Computed values

formula & symmetry & case & measured & functional & remark & result \\
\hline
Zn4Mg2Ba3 & C2/m & - & - & r2SCAN meta-GGA & - & Ba 5d partial density of states at the Fermi level per eV per Ba atom 1.00; Zn 3d partial density of states at the Fermi level per eV per Zn atom 0.005 \\
ZnZr7 & P4/mmm & - & - & r2SCAN meta-GGA & - & bulk modulus K 91 GPa \\
Pb2TeBr2 & P-3m1 & - & - & r2SCAN shifted to the HSE06 gap + SOC & - & static index of refraction (electronic only) 3.10; ε∞ 9.58; n at 589 nm 3.83; static electronic birefringence 0.233; Δn at 589 nm 0.325; direct absorption onset at α = 1 μm⁻¹ 1.45 eV \\
Ru2YGe2B & P4/mmm & - & - & r2SCAN meta-GGA & - & E_f -0.6 eV atom⁻¹ \\
RhPd2Sb & F-43m & - & - & r2SCAN meta-GGA & - & unscreened plasma frequency 6.03 eV; root-mean-square Fermi velocity 6.20 ×10⁵ m/s; ρλ 8.73 ×10⁻¹⁶ Ω m² \\
Al3Ir2Hf & Pmc2_1 & - & - & r2SCAN meta-GGA & - & Hf 5d partial density of states at the Fermi level per eV per Hf atom 0.51; Ir 5d partial density of states at the Fermi level per eV per Ir atom 0.24; Al 3p partial density of states at the Fermi level per eV per Al atom 0.24 \\
UHg2Cl5 & I4/mmm & - & - & r2SCAN+rVV10 & - & interband contribution to ε2 at 0.5 eV 0.20; interband contribution to ε2 at 0.75 eV 0.03; interband contribution to ε2 at 1 eV 0.42; interband contribution to ε2 at 1.25 eV 0.28; interband contribution to ε2 at 1.5 eV 0.13; interband contribution to ε2 at 2 eV 0.07 \\
HfZrRhIr & F-43m & - & - & r2SCAN meta-GGA & elastically unstable & C11 191 GPa; C12 198 GPa; C44 54.8 GPa \\
Rh5NiTi2 & Pbam & - & - & r2SCAN meta-GGA & - & electric field gradient (EFG) Vzz at titanium nuclei -0.29 ×10²¹ V/m²; titanium electric field gradient (EFG) asymmetry parameter 0.43; unsigned quadrupole coupling constant (QCC) of Ti 1.74 MHz; highest ν_NQR(Ti) 0.366 MHz; electric field gradient (EFG) Vzz at nickel nuclei 0.59 ×10²¹ V/m²; nickel electric field gradient (EFG) asymmetry parameter 0.84 \\
Ca2PtSn2 & C2/m & - & - & r2SCAN meta-GGA & - & number of 5d electrons per platinum atom in filled states 9.2; occupied Pt 5d band center relative to the Fermi level -3.24 eV; number of 5s electrons per tin atom in filled states 1.6; occupied Sn 5s band center relative to the Fermi level -7.35 eV; number of 5p electrons per tin atom in filled states 3.4; occupied Sn 5p band center relative to the Fermi level -2.30 eV \\
In3AgCu2La3 & P-62m & - & - & r2SCAN meta-GGA & - & interband contribution to ε2 at 0.5 eV 52; interband contribution to ε2 at 0.75 eV 37; interband contribution to ε2 at 1 eV 36; interband contribution to ε2 at 1.25 eV 39; interband contribution to ε2 at 1.5 eV 28; interband contribution to ε2 at 2 eV 28 \\
CaTe & Pm-3m & - & CaTe (Fm-3m): bulk modulus = 42 GPa (powder) & r2SCAN+rVV10 & - & slope of Eg versus pressure -55.7 meV/GPa; computed ∂Eg/∂(ln V) 2.47 eV; computed direct band gap deformation potential ∂Eg,dir/∂ln V 2.47 eV; bulk modulus (K) 44.4 GPa \\
iridium(III) bromide & C2/m & 193Ir Mössbauer spectrum & - & r2SCAN+rVV10 & - & isomer shift (IS) at the Ir site relative to Ir metal -1.68 mm/s \\
MgZnAl4 & Pmmm & - & - & r2SCAN meta-GGA & - & mean atomic volume 17 Å^3/atom \\
ZnAu2Ni & P4/mmm & - & - & r2SCAN meta-GGA & - & E_f -0.1 eV atom⁻¹ \\
Ga3Cr4Y2N3 & C2/c & - & - & r2SCAN meta-GGA & - & electric field gradient (EFG) Vzz at yttrium nuclei -2.31 ×10²¹ V/m²; yttrium electric field gradient (EFG) asymmetry parameter 0.37 \\
CuCoTi & Cmcm & - & - & r2SCAN meta-GGA & - & number of 3d electrons per titanium atom in filled states 3.0; occupied Ti 3d band center relative to the Fermi level -2.36 eV; number of 3d electrons per cobalt atom in filled states 7.9; occupied Co 3d band center relative to the Fermi level -2.24 eV; number of 3d electrons per copper atom in filled states 9.7; occupied Cu 3d band center relative to the Fermi level -3.33 eV \\
ThTe2Cl2 & C2/m & - & - & r2SCAN+rVV10 & - & closest Th–Cl contact distance 2.77 Å; Te–Te nearest-neighbor distance 2.87 Å \\
MoCr3Ga2C2 & P3m1 & - & - & r2SCAN meta-GGA & - & volume-normalised absorption cross-section of a small spherical particle in water over 400–700 nm 12 μm²/μm³; volume-normalised absorption cross-section of a small spherical particle in water over 700–1350 nm 4.5 μm²/μm³ \\
C12H13IN2O4 & P2_1 & - & - & r2SCAN+rVV10 & - & mean atomic volume 10 Å^3/atom \\
RuCo3Y2 & R-3m & - & - & r2SCAN meta-GGA & - & mean imaginary part of the interband dielectric function from 800 to 2500 nm 41 \\
Ga3PtSc4 & Pmm2 & - & - & r2SCAN meta-GGA & - & reflectivity at 450 nm 42 %; reflectivity at 550 nm 49 %; reflectivity at 633 nm 57 %; reflectivity at 650 nm 58 % \\
Cr2CoGeO6 & R3 & - & - & r2SCAN+U & - & effective mass of electrons 2.20 m_e \\
CsTlHgS2 & P2/c & - & - & r2SCAN+rVV10 & - & mean Cs Bader volume 39.0 Å³; mean Tl Bader volume 29.2 Å³; mean Hg Bader volume 24.8 Å³; mean S Bader volume 32.5 Å³ \\